When Tl$_2$Ga$_2$Se$_3$Te in P3m1 is calculated with MACE-MPA-0+D3(BJ) (machine-learned potential), the isotropic shear modulus μ (Hill approximation) is 10.38 GPa, the isotropic Young's modulus in the Voigt–Reuss–Hill (VRH) scheme is 27.59 GPa, the elastic stiffness constant C$_{11}$ is 53.67 GPa, the elastic stiffness constant C$_{12}$ is 22.90 GPa, the elastic stiffness constant C$_{13}$ is 14.60 GPa and the elastic stiffness constant C$_{33}$ is 37.21 GPa.
When Sn3C2Ge in P3m1 is calculated with PET-MAD-S 1.6 (machine-learned potential), the V/N is 19.6 A^3/atom.
When La$_2$CoCuSb$_4$ in P$\bar{4}$m2 (under biaxial strain of +1.5% in the (001) plane) is calculated with MACE-MPA-0 (machine-learned potential), the strain-induced change in total energy is 4.011 meV/atom and the direction-averaged in-plane stress σ$_{ip}$ (positive for tension) is 1.702 GPa.
When GdFePt in Imma (under biaxial strain of -1.2% in the (001) plane) is calculated with PET-OMat-S (machine-learned potential), the V/N is 17.6 A^3/atom.
When α-trisilicon tetranitride (under biaxial strain of -1% in the (0001) plane) is calculated with PBEsol, the hole eff. mass (directional harmonic avg.) is 1.442 m_0, the strain-induced change in total energy is 3.496 meV/atom and the direction-averaged in-plane stress σ$_{ip}$ (positive for tension) is -4.753 GPa.
We ran RPBE+D3 on Cu2O in Pn-3m and found that its Poisson's ratio (Voigt–Reuss–Hill average) is 0.474, its polycrystalline P-wave velocity is 4.275 km/s, its polycrystalline shear wave velocity is 0.952 km/s and its θ$_D$^el is 135.8 K. In experiments on Cu2O (Pn-3m), the Poisson's ratio is 0.455 (Cu2O type, Hill average from single-crystal elastic constants, ultrasonic pulse), the longitudinal speed of sound is 4.5 km/s (single crystal) and the Debye temperature is 181 K (from elastic constants).
When VTa in P$\bar{3}$m1 is calculated with PBE+D3(BJ)-ATM+SOC, the density of states within about 0.2 eV of the Fermi energy is 1.601 states/eV per atom and the mean Fermi velocity ⟨v$_F$⟩ is 2.151 10⁵ m/s.
When Zn2Hg2Se3Te in Pm is calculated with PBE (remark: doubtful: it includes the strain energy of another functional's geometry), the ΔH$_f$ is -0.37 eV per atom.
We ran rev-vdW-DF2 on Mn$_3$Te$_4$ in R$\bar{3}$m and found that its ρ is 7.146 g/cc, its mean NN distance is 2.553 angstrom, its a-axis length is 3.833 angstrom, its c-axis lattice parameter is 36.99 angstrom and its average Mn-site bond length (6 nearest neighbors) is 2.531 angstrom.
When VSnS$_4$ in P2/m (-0.8% uniaxial strain parallel to [001]) is calculated with PBE+D3(BJ), the density of states within about 0.2 eV of the Fermi energy is 0.440 states/eV per atom, the DOS spin polarization near E$_F$ is 60.36 %, the maximum site-projected spin moment is 0.805 Bohr magnetons, the strain-induced change in total energy is 0.531 meV/atom and the uniaxial stress σ (positive in tension) is -1.026 GPa.
We ran r²SCAN+rVV10 on InSbSe$_2$Te in R3m and found that its m$_e$* is 0.21 m_0.
We ran PBEsol on RbYTe$_2$ in P6$_3$/mmc and found that its a-axis length is 4.438 angstrom, its c-axis lattice parameter is 16.84 angstrom, its ρ is 4.968 g/cc and its mean NN distance is 3.202 angstrom. In the lab, it shows a = 4.43, c = 17.29 Å.
When C15 SrAl$_2$ is calculated with PET-OMAD-S (machine-learned potential), the isotropic shear modulus μ (Hill approximation) is 35.79 GPa, the isotropic Young's modulus in the Voigt–Reuss–Hill (VRH) scheme is 86.42 GPa, the elastic stiffness constant C$_{11}$ is 97.78 GPa, the elastic stiffness constant C$_{12}$ is 24.91 GPa, the elastic stiffness constant C$_{44}$ is 35.37 GPa and the Poisson's ratio (Voigt–Reuss–Hill average) is 0.207.
When stannite Cu$_2$HgGeS$_4$ (under biaxial strain of -2% in the (001) plane) is calculated with PBEsol, the strain-induced change in total energy is 4.410 meV/atom and the direction-averaged in-plane stress σ$_{ip}$ (positive for tension) is -1.770 GPa.
We ran PBE on Na$_2$InSn in P6$_3$/mmc and found that its min. optical phonon freq. at Γ (imag. as negative) is -45.16 1/cm.
When diberyllium carbide in Fm$\bar{3}$m (under biaxial strain of +0.8% in the (110) plane) is calculated with PBEsol (remark: without LO-TO splitting), the highest Γ-point phonon frequency is 704 1/cm.